DFT results

Crystal & Space group & Case & measured & Method & Remark & Result \\
\hline
ordered W0.5Mo0.5Sb & #187 & (11-20) face, 7.1 Å thick film & - & PBE & - & surface energy 0.78 J/m² \\
SiSn & R-3m & (10-11) surface, 7.1 Å film, hydrogen-capped & - & PBE & - & ionization potential 4.18 eV \\
GaInSeTe & #156 & two-dimensional structure, 3L & - & PBEsol+D3(BJ) & doubtful & ionization potential 5.09 eV \\
Sn3Si2Ge11 & Pm & - & - & r²SCAN+rVV10 & - & energy of mixing from Sn5Ge11 and Si5Ge11 in the Pm structure 14.97 meV/atom \\
ordered Cd0.5Zn0.5Te & #156 & Al_Cd defect, 1/9 substitution & - & PET-OMat-S (machine-learned potential) & - & substitution energy 0.26 eV \\
NbTa2Si9C12 & #157 & - & - & LDA & - & density of states within about 0.4 eV of the Fermi level 0.295 states/eV per atom \\
MoWS2Se2 & #6 & two-dimensional structure, layer number N = 1 & - & r²SCAN+D3(BJ) & - & electron affinity 3.96 eV \\
Hf2SrBaO6 & #65 & - & - & vdW-DF-cx & - & mean electron effective mass 0.47 electron masses \\
La2Pd3PtGa3Al3 & P3m1 & - & - & PBEsol & - & formation energy -0.85 eV per atom \\
In2Sb6Se6TeS5 & - & two-dimensional structure & - & PBEsol & - & mean distance to the nearest neighbour 2.677 Å; height between the outermost atoms 6.986 Å; lattice constant a 7.880 Å; lattice constant b 13.73 Å; mean distance from Te to its 3 nearest neighbours 2.954 Å; mean distance from S to its 3 nearest neighbours 2.718 Å \\
TaNbW2Si8 & Cmm2 & - & - & PBE & doubtful: it includes the strain energy of another functional's geometry & formation energy -0.39 eV per atom \\
Ta2CSe & Imm2 & (010) surface, 8.1 Å film & - & PBEsol & - & density of states within about 0.2 eV of the Fermi level 0.556 states/eV per atom \\
FeVSb & #216 & (110) face, 4.0 Å thick film & - & PBEsol & doubtful & surface energy 1.99 J/m² \\
MgPb & C2/m & (100) surface, 16.4 Å film & - & PBEsol & doubtful & density of states within about 0.2 eV of the Fermi level 0.414 states/eV per atom \\
RuIrSi4 & R-3m & - & - & PBEsol & - & formation energy -0.42 eV per atom \\
gamma-cesium lead iodide & - & (010) face, 9.8 Å thick film & CsPbI3 (orthorhombic perovskite, Pnma): ionisation energy = 6.25 eV (film, UPS with fitted band onset) & WC & - & ionization potential 5.58 eV \\
CdAs & #61 & (010) face, 3.9 Å thick film & - & PBEsol & - & electron affinity 3.78 eV \\
Ge5Si & P3m1 & P substituting for Si (site 2 of 2), 1 in 6 & - & HSEsol & doubtful: the moment doesn't fit the electron count, so bands are partly filled on this k-mesh & calculated gap between filled and empty levels 0.000 eV; net spin moment of the cell 0.500 μB; largest spin moment on one atom 0.027 μB \\
ordered In0.5Ga0.5Se & #6 & two-dimensional structure, 2L & - & LDA & - & ionization potential 5.66 eV \\
MgAg & Pm-3m & (110) surface, 11.4 Å film & - & MACE-MPA-0 (machine-learned potential) & - & surface energy 0.78 J/m² \\
NiCdSn2 & - & (10-10) film, about 7 Å thick (on the ordered crystal's own axes) & - & PBE & - & density of states within about 0.2 eV of the Fermi level 0.578 states/eV per atom \\
1T-tantalum diselenide & #164 & Al_Ta defect, 25% Al doping, -3% biaxial strain in the (0001) plane & - & PBE+D3(BJ) & - & density of states within about 0.4 eV of the Fermi level 0.301 states/eV per atom \\
TaTiN & #65 & - & - & PBE & - & lattice constant a 7.009 Å; lattice constant b 7.248 Å; lattice constant c 3.073 Å; density 10.33 g/cm³; mean distance to the nearest neighbour 2.083 Å; shortest distance between two atoms 2.074 Å \\
kotulskite (palladium monotelluride) & - & - & - & PBEsol & - & density of states within about 0.4 eV of the Fermi level 0.503 states/eV per atom \\